Ti3IrSi4 in Pm, uniaxial strain ε = -1.5% along [100] by r²SCAN+D3(BJ)-ATM → density of electronic states g(E) within roughly 0.2 eV on either side of the Fermi level 0.525 states/eV per atom, E_strained − E_unstrained 2.488 meV per atom, stress along the uniaxial loading direction (positive for tension) -3.651 GPa
Hf2TaNbN4 in Pmm2 by rVV10 → density of electronic states g(E) within roughly 0.2 eV on either side of the Fermi level 0.309 states/eV per atom
CuGaS2 in R-3m, -3% isotropic strain within the (0001) plane by revTPSS → density of electronic states g(E) within roughly 0.2 eV on either side of the Fermi level 0.339 states/eV per atom, avg. Fermi velocity v_F 3.956 10⁵ m/s
Mo3ReS8, nanosheet, under an in-plane biaxial strain of +2% by GFN1-xTB (tight binding) → density of electronic states g(E) within roughly 0.2 eV on either side of the Fermi level 0.280 states/eV per atom, E_strained − E_unstrained 7.821 meV per atom, avg. in-plane σ_2D (tension > 0) 1.968 N/m
WC-type CrC by PBEsol → density of electronic states g(E) within roughly 0.2 eV on either side of the Fermi level 0.314 states/eV per atom, avg. Fermi velocity v_F 3.821 10⁵ m/s
InAlPBi in R3m, -4.5% biaxial strain in the (0001) plane by PBE → density of electronic states g(E) within roughly 0.2 eV on either side of the Fermi level 0.076 states/eV per atom
TiNbAl6 in Cmmm, uniaxial strain ε = -1.5% along [100] by PBEsol → density of electronic states g(E) within roughly 0.2 eV on either side of the Fermi level 0.304 states/eV per atom, E_strained − E_unstrained 3.454 meV per atom, stress along the uniaxial loading direction (positive for tension) -4.753 GPa
MnFeNi6 in P4/mmm, +1% isotropic strain within the (100) plane by PBEsol → density of electronic states g(E) within roughly 0.2 eV on either side of the Fermi level 0.760 states/eV per atom, DOS spin polarization near E_F -35.03 %, highest spin magnetic moment among all atomic sites 3.224 μ_B, E_strained − E_unstrained 1.819 meV per atom, mean in-plane stress σ_∥ (positive = tensile) 2.622 GPa
Fe2Co4ZnSi in R-3m by PBEsol (remark: doubtful) → density of electronic states g(E) within roughly 0.2 eV on either side of the Fermi level 0.314 states/eV per atom, DOS spin polarization near E_F 41.44 %
ordered Mg0.5Cd0.5Ag in Fm-3m by PBEsol → density of electronic states g(E) within roughly 0.2 eV on either side of the Fermi level 0.262 states/eV per atom, avg. Fermi velocity v_F 13.76 10⁵ m/s
PbSiSb2 in R3m, at 1 GPa by SCAN (remark: doubtful: the k-mesh, or the interpolation on it, may be too coarse) → density of electronic states g(E) within roughly 0.2 eV on either side of the Fermi level 0.356 states/eV per atom
GaAlB2N4 in P3m1, at 2 GPa by PBE+D3(BJ) → density of electronic states g(E) within roughly 0.2 eV on either side of the Fermi level 0.355 states/eV per atom
In in I-43d by AM05 → density of electronic states g(E) within roughly 0.2 eV on either side of the Fermi level 0.520 states/eV per atom
Sr2HfTaO6 in I4/m by PBEsol → density of electronic states g(E) within roughly 0.2 eV on either side of the Fermi level 0.213 states/eV per atom
CsCl-type LiAg, uniaxial strain ε = +2% along [110] by vdW-DF-C09 → density of electronic states g(E) within roughly 0.2 eV on either side of the Fermi level 0.291 states/eV per atom, E_strained − E_unstrained 1.388 meV per atom, stress along the uniaxial loading direction (positive for tension) 1.069 GPa
AgCu3Ni2Sn2 in R3m, at 2.5 GPa by PBE → density of electronic states g(E) within roughly 0.2 eV on either side of the Fermi level 0.404 states/eV per atom
Ti2NbCN2 in Imm2 by PBEsol → density of electronic states g(E) within roughly 0.2 eV on either side of the Fermi level 0.366 states/eV per atom
BaHfInSi2 in Cmmm by r²SCAN → density of electronic states g(E) within roughly 0.2 eV on either side of the Fermi level 0.346 states/eV per atom
AgSn2As2 in R-3m by PBEsol → density of electronic states g(E) within roughly 0.2 eV on either side of the Fermi level 0.373 states/eV per atom
ordered Fe3Ge0.5Si0.5 in P4/mmm, +2% equibiaxial strain in (001), other strain components zero by PW91 → density of electronic states g(E) within roughly 0.2 eV on either side of the Fermi level 0.776 states/eV per atom, DOS spin polarization near E_F -50.29 %, highest spin magnetic moment among all atomic sites 2.287 μ_B
ordered Hf0.2Ti0.8N in I4/m, uniaxial strain ε = -0.8% along [100] by PBE → density of electronic states g(E) within roughly 0.2 eV on either side of the Fermi level 0.426 states/eV per atom, E_strained − E_unstrained 0.976 meV per atom, stress along the uniaxial loading direction (positive for tension) -3.910 GPa
monoclinic BaBiO3 in C2/m, +2.25% shear, axes [010] and [001] by LDA (remark: doubtful) → density of electronic states g(E) within roughly 0.2 eV on either side of the Fermi level 0.045 states/eV per atom
YB6 in Pm-3m by WC → density of electronic states g(E) within roughly 0.2 eV on either side of the Fermi level 0.121 states/eV per atom
ordered NbAs0.25P0.75 in Cm, +1% isotropic strain within the (001) plane by PBE (remark: doubtful) → density of electronic states g(E) within roughly 0.2 eV on either side of the Fermi level 0.159 states/eV per atom
Ge2ZrNbO6 in Amm2 by SCAN → density of electronic states g(E) within roughly 0.2 eV on either side of the Fermi level 0.352 states/eV per atom
CoAu3AgCd3 in P4mm by PBEsol → density of electronic states g(E) within roughly 0.2 eV on either side of the Fermi level 0.567 states/eV per atom, DOS spin polarization near E_F -47.41 %, highest spin magnetic moment among all atomic sites 1.497 μ_B
B2 FeAl, -0.8% isotropic strain within the (001) plane by PBEsol → density of electronic states g(E) within roughly 0.2 eV on either side of the Fermi level 1.096 states/eV per atom, avg. Fermi velocity v_F 3.112 10⁵ m/s, DOS spin polarization near E_F -74.29 %, highest spin magnetic moment among all atomic sites 0.751 μ_B [expt.: unstrained FeAl (Pm-3m): ordered moment = 0 μB (for Fe)]
CuZnO2 in P-6m2 by PBE → density of electronic states g(E) within roughly 0.2 eV on either side of the Fermi level 0.527 states/eV per atom, avg. Fermi velocity v_F 2.863 10⁵ m/s, DOS spin polarization near E_F 9.33 %
NbZrO4 in P-4m2 by r²SCAN → density of electronic states g(E) within roughly 0.2 eV on either side of the Fermi level 0.635 states/eV per atom
RhAg3Sn4 in P2/m by r²SCAN+rVV10 → density of electronic states g(E) within roughly 0.2 eV on either side of the Fermi level 0.396 states/eV per atom
hexagonal NiSe in P63/mmc, -2% isotropic strain within the (11-20) plane by LDA → density of electronic states g(E) within roughly 0.2 eV on either side of the Fermi level 0.603 states/eV per atom, E_strained − E_unstrained 6.842 meV per atom, mean in-plane stress σ_∥ (positive = tensile) -3.772 GPa
RuPt2NiSi2 in R-3m by LAK → density of electronic states g(E) within roughly 0.2 eV on either side of the Fermi level 0.642 states/eV per atom